* Cd₂InLiSe₄ in I4̄2m, +1.5% biaxial strain in the (001) plane: vdW-DF calculated band gap E_g 1.30 eV
* Pt5Al3 in Cmmm: PBEsol formation energy -0.92 eV atom⁻¹ [observed: Pt5Al3 (Pbam): formation enthalpy = -704 kJ/mol, or -0.9121 eV/atom (quoted from the de Boer and Pretorius compilations)]
* W2S2SeTe in P3m1, -1% biaxial strain in the (0001) plane: r2SCAN+D3(BJ) length of lattice vector a 3.253 angstrom, c 13.00 angstrom, crystal density 8.894 g cm⁻³, mean distance to the closest neighbouring atom 2.479 angstrom, shortest Te nearest-neighbour distance 2.700 angstrom, maximum first-shell bond length around tellurium 2.700 angstrom
* RuRhCo2Al4 in I4/mmm, +1.5% biaxial strain in the (001) plane, other dimensions held: r2SCAN (remark: doubtful: the average over energy may be far from the value at the Fermi level itself, and can even change the other way) density of states within about 0.2 eV of the Fermi energy 0.250 states/eV per atom
* BeHg₃Se₂Te₂ in Pmm2: PBEsol V/N 28.3 Å³/atom
* MoSn2S2Se4 in P3m1, at 6 GPa: rev-vdW-DF2 589 nm reflectivity 44.05 %, refractive index at 589 nm 4.290, absorption index k at 589 nm 1.640, refractive index at 193 nm 1.540, absorption index k at 193 nm 2.377
* BrCs in Pm3̄m, on the lattice of TlBr: MS0 conduction-band effective mass 0.47 mₑ
* Lu4InGaN2 in P-6m2: MS0 formation energy -1.12 eV atom⁻¹
* MgNTa₃ in Cmcm: PBEsol lowest zone-center optical phonon frequency (negative if imaginary) 69.12 1/cm
* CoPd7 in Fm-3m: EAM (force field) Hill-averaged shear modulus G_H 57.02 GPa, Hill Young's modulus E_H 156.3 GPa, elastic stiffness c11 245.9 GPa, elastic stiffness c12 179.8 GPa, elastic stiffness c44 82.13 GPa, ν (Hill average) 0.371
* Si₄TaVZr₂ in Pmmm, at 12 GPa: r2SCAN V/N 14.9 Å³/atom
* AlGaPSb in Pmc2₁, on the lattice of GaAlAsSb: PET-OMat-S (machine-learned potential) Hill-averaged shear modulus G_H 33.30 GPa, Hill Young's modulus E_H 79.48 GPa, ν (Hill average) 0.193, polycrystalline longitudinal sound velocity 4.763 km/s, transverse wave speed c_T in a polycrystalline solid 2.937 km/s, θ_D from the mean sound velocity 322.3 K
* In₂Lu in P6/mmm: LDA (VWN) calculated band gap E_g 0.00 eV
* ZnSiPAs in Cc: MACE-MPA-0 (machine-learned potential) V/N 20.8 Å³/atom
* AsEuRu in P4/nmm: HSE06+D3(BJ) density of states within about 0.2 eV of the Fermi energy 0.353 states/eV per atom, spin polarisation in the vicinity of the Fermi level 14.11 %, Hill-averaged shear modulus G_H 49.66 GPa, Hill Young's modulus E_H 124.4 GPa, elastic stiffness c11 195.7 GPa, elastic stiffness c12 57.83 GPa
* CuIn₄O₇ in C2/m, on the lattice of Y4CuO7: PBEsol density of states within about 0.4 eV of the Fermi energy 0.074 states/eV per atom
* CaGe₄O₉ in C2: MACE-MPA-0 (machine-learned potential) formation energy -2.05 eV atom⁻¹
* full-Heusler Co₂GaZr: PET-OMat-S (machine-learned potential) bulk elastic modulus 154 GPa
* Mn3Si in Fm-3m: PBEsol (remark: doubtful) formation energy -0.38 eV atom⁻¹ [observed: formation enthalpy = -25.6 kcal/mol, or -0.278 eV/atom (298 K)]
* C₃N₃V₂W₄ in P3m1: PET-OMat-S (machine-learned potential) elastic stiffness c44 171.8 GPa, ν (Hill average) 0.250, polycrystalline longitudinal sound velocity 7.030 km/s, transverse wave speed c_T in a polycrystalline solid 4.057 km/s, θ_D from the mean sound velocity 621.9 K
* ordered Ge₀.₂Si₀.₈ in I4₁/amd: r2SCAN Hill-averaged shear modulus G_H 66.72 GPa, Hill Young's modulus E_H 161.2 GPa, elastic stiffness c11 189.4 GPa, elastic stiffness c12 29.44 GPa, elastic stiffness c13 57.81 GPa [observed: Ge0.2Si0.8 (alloy, Fd-3m): Young's modulus = 141 GPa (polycrystal, n-type, spark plasma sintered, nanoindentation)]
* C₁₀H₆Cl₂N₂S₂ in P1̄: PBEsol+D3(BJ) V/N 11.4 Å³/atom [observed: volume = 12.72 Å³/atom (153 K, diffraction)]
* As₂B₂NSb in Imm2, at 1 GPa: HSE06+D3(BJ) calculated band gap E_g 0.00 eV
* Ga₃N₂P₂Sb in P3m1, on the lattice of SbAl3N2P2: r2SCAN mean distance to the closest neighbouring atom 2.058 angstrom, average distance from the Ga site to the atoms in its nearest-neighbour shell 1.960 angstrom
* AlB₂ in P6/mmm, +2% uniaxial strain along [11-20]: r2SCAN crystal density 3.126 g cm⁻³, mean distance to the closest neighbouring atom 1.943 angstrom, maximum first-shell bond length around aluminum 2.398 angstrom [observed: unstrained AlB2 (P6/mmm): density = 3.16 g/cm³]
* CoRh₅Sc₄Sn₄ in Pm: PET-OMat-S (machine-learned potential) V/N 18.3 Å³/atom
* ordered In₀.₅Al₀.₅As in P3m1, -3% biaxial strain in the (11-20) plane: LAK total energy per atom referenced to zero strain 20.62 meV atom⁻¹, ⟨σ_∥⟩ (tension positive) -4.071 GPa
* NaCl-type AsPu: r2SCAN formation energy -1.47 eV atom⁻¹
* CaCdHP in P6₃mc, on the lattice of CaMgPH: HSE06 calculated direct gap E_g,dir 2.516 eV
* GeO₂ in Ama2: r2SCAN length of lattice vector a 8.608 angstrom, b-axis lattice constant 8.968 angstrom, c 5.082 angstrom, crystal density 3.543 g cm⁻³ [observed: GeO2 (tetragonal, P42/mnm): density = 6.239 g/cm³ (298 K)]
* Ba₂LuO₆Ru in Fm3̄m, started as Fm-3m: HSE06 length of lattice vector a 8.280 angstrom, crystal density 7.566 g cm⁻³, mean distance to the closest neighbouring atom 2.168 angstrom, min. NN distance for Ru 1.947 angstrom [observed: a = 8.272 Å (diffraction)]
* Ag2GaBSe4 in Aem2: SevenNet-0 (machine-learned potential) Hill-averaged shear modulus G_H 12.26 GPa, Hill Young's modulus E_H 34.18 GPa, highest zone-center phonon frequency of the computed cell 558.6 1/cm, total energy with respect to the I4̄-ordered phase 18.41 meV atom⁻¹, ν (Hill average) 0.394, polycrystalline longitudinal sound velocity 3.544 km/s